Calculated properties

[B3PW91] BiF3 (Cmcm): calculated direct band gap = 6.818 eV
[DFT-PBEsol] WYBaKO6 (F-43m, cubic): calculated direct band gap = 2.515 eV
[hybrid DFT (HSE06)] ZnSr2O2Br2 (C2/m, monoclinic), at the lattice parameters of Sr2ZnO2I2: calculated direct band gap = 4.740 eV
[DFT-PBEsol] Ca2LiAsO (P4/mmm, tetragonal): calculated direct band gap = 0.309 eV
[HSE12] HgAg2GeS4 (I-42m, tetragonal): calculated direct band gap = 1.636 eV, directionally averaged hole effective mass (harmonic mean) = 0.398 m_0
[DFT-PBEsol] BiBa4AsO8 (Cmmm, orthorhombic), uniaxial [100] strain of +1.5%, laterally clamped: calculated direct band gap = 1.729 eV
[evGW@r²SCAN] TaZrLaO6 (P-31c, trigonal): calculated direct band gap = 7.276 eV
[hybrid DFT (HSE06)] AgIO3 (R3m): calculated direct band gap = 3.316 eV; vs expt.: AgIO3 (Pca21): band gap = 3.4 eV (approximate value)
[hybrid DFT (HSE06)] Ga2AlP3 (P3m1), +2% biaxial strain in the (0001) plane, other dimensions held: calculated direct band gap = 2.444 eV
[optB88-vdW] VLiBeO4 (I-4, tetragonal), +2.25% (100) biaxial strain: calculated direct band gap = 3.464 eV
[hybrid DFT (HSE06)] RbScO2 (P6_3/mmc, hexagonal): calculated direct band gap = 2.524 eV
[DD-RSH-CAM] chalcopyrite zinc silicon phosphide, +0.5% (001) biaxial strain: calculated direct band gap = 1.903 eV; vs expt.: unstrained ZnSiP2 (I-42d): smallest direct gap = 3.03 eV (80 K, thermoreflection)
[hybrid DFT (HSE06)] K3H2Cl (P-3m1, trigonal): calculated direct band gap = 4.945 eV
[RS-DDH] SnPb2F8 (C2/m, monoclinic): calculated direct band gap = 7.610 eV
[HSE06+D3(BJ)] SbNS2F6 (C2/m, monoclinic), at 1 gigapascals: calculated direct band gap = 3.459 eV
[DFT (r2SCAN)] IrScLiP (F-43m, cubic): calculated direct band gap = 0.492 eV
[vdW-DF2] phosphorus pentafluoride (PF5) (P6_3/mmc, hexagonal): calculated direct band gap = 6.785 eV
[r²SCAN0] CaBeSbH (P3m1): calculated direct band gap = 3.325 eV
[TASK] AlIn3AsSb3 (R3m, rhombohedral): calculated direct band gap = 0.216 eV
[hybrid DFT (HSE06)] Ge2BiSbSe5 (Cm): calculated direct band gap = 0.557 eV, directionally averaged hole effective mass (harmonic mean) = 0.247 m_0
[DD-r²SCANH] cubic zirconium dioxide: calculated direct band gap = 5.924 eV; vs expt.: ZrO2 (monoclinic, P21/c): smallest direct gap = 5.3 eV (electron energy loss spectroscopy)
[hybrid DFT (HSE06)] Cd3Be3SeTe5 (P3m1, trigonal): calculated direct band gap = 1.572 eV
[hybrid DFT (HSE06)] K2SrSnTe4 (I-42m), +0.75% uniaxial strain along [100]: calculated direct band gap = 1.754 eV
[PBE0-1/3] PbLi2SSe2 (Cmc2_1, orthorhombic): calculated direct band gap = 3.136 eV, arithmetic mean of the Voigt and Reuss shear moduli = 12.62 GPa, Young's modulus E in the Hill approximation = 32.99 GPa, VRH Poisson's ratio = 0.307, speed of sound (longitudinal, polycrystalline) = 3.170 km s⁻¹, polycrystalline transverse sound velocity = 1.673 km s⁻¹